1. AgPt4Y (space group F-43m): HSE06 hybrid DFT theoretical Eg 0.00 eV
2. MoTi3Si2 (space group P4/mmm): PET-MAD-S 1.6 (machine-learned potential) formation energy per atom -0.50 eV atom⁻¹
3. NbPt3 (space group I4/mmm): DFT (PBEsol) (remark: without LO-TO splitting) top zone-centre optical mode 168 cm^-1
4. Zn2Mg2STe3 (space group Pmm2): r2SCAN+D4 theoretical direct band gap 1.717 eV
5. GaCuIr2 (space group Fm-3m): r2SCAN+D3(BJ) formation energy per atom -0.17 eV atom⁻¹
6. HfNbS4 (space group P-6m2): rVV10 formation energy per atom -1.30 eV atom⁻¹
7. MgB2GeO6 (space group R-3): GW (G0W0@r2SCAN) theoretical Eg 7.55 eV
8. Fe4Cs2Se3S (space group Amm2): DFT (PBEsol) volume per atom 20.0 Å³ per atom
9. SiC (space group Cm): r2SCAN meta-GGA ⟨d⟩ from the C site to its 4 NNs 1.770 Å
10. W2ZrN3 (space group R32), lattice parameters set to TiW2N3 values: DFT (PBEsol) electron-phonon resistivity at 300 K 21.9 μΩ-cm
11. Pt3Ir (space group P4/mmm): DFT (PBEsol) (remark: without LO-TO splitting) top zone-centre optical mode 193 cm^-1
12. ScAgSiSe4 (space group I-4): WC volume per atom 24.7 Å³ per atom
13. CuNiPtSc (space group Pmmm): DFT (PBEsol) electronic DOS in a window of about ±0.2 eV centered on the Fermi energy 0.239 states/eV per atom, average band velocity magnitude at EF 3.706 10⁵ m/s, G_VRH 72.76 GPa, E_Hill 191.5 GPa, direction-averaged Drude plasma frequency 2.980 eV, ρ × λ (directional average) 28.45 10⁻¹⁶ Ω m²
14. chalcopyrite AlCuS2, +3% [001] uniaxial strain, lateral dimensions fixed: r2SCAN meta-GGA (remark: without LO-TO splitting) top zone-centre optical mode 427 cm^-1 [experimental value: unstrained AlCuS2 (I-42d): highest zone-centre phonon 446 cm⁻¹ (single crystal, 300 K, Raman scattering)]
15. w-BN (space group P63mc), +0.75% shear strain between [11-20] and [1-100]: HSE06+BSE binding energy of the lowest zero-momentum exciton 0.579 eV, excitation energy of the lowest-lying bright excitonic state 9.408 eV, RI at 589 nm (incl. excitons) 2.198 [experimental value: unstrained BN (hexagonal, P63/mmc): exciton binding energy 130 meV; unstrained BN (zincblende, F-43m): refractive index 2.1 (300 K)]
16. SnCu2MgTe3Se (space group Cm): PET-OMat-S (machine-learned potential) volume per atom 29.1 Å³ per atom
17. LuCuO2 (space group R-3m), +2% biaxial strain in the (10-10) plane, other dimensions held: BLYP energy difference ΔE with respect to the unstrained lattice 10.64 meV atom⁻¹, average in-plane stress (σxx + σyy)/2 (tensile > 0) 5.356 GPa
18. Ga2BaGe2 (space group I4/mmm): DFT (PBEsol) electron-phonon resistivity at 300 K 44.1 μΩ-cm
19. V2Nb2TaN5 (space group P3m1): HSE06 hybrid DFT electronic DOS in a window of about ±0.2 eV centered on the Fermi energy 0.038 states/eV per atom
20. VCu3O3Te (space group R3m): DFT (PBEsol) hole effective mass (harmonic mean over directions) 1.986 m_e, c11 59.70 GPa, c12 66.66 GPa, c13 35.38 GPa, c33 43.79 GPa
21. Cs2Y2S3Te (space group P3m1): rev-vdW-DF2 me* 0.50 m_e
22. ZnRh5 (space group P4/mmm): SevenNet-0 (machine-learned potential) formation energy per atom -0.07 eV atom⁻¹
23. SnCaP2O8 (space group C2/m): r2SCAN+D3(BJ)-ATM (remark: doubtful) hole effective mass (harmonic mean over directions) 2.032 m_e
24. SnLa2MgO6 (space group R-3): B3LYP volume per atom 13.2 Å³ per atom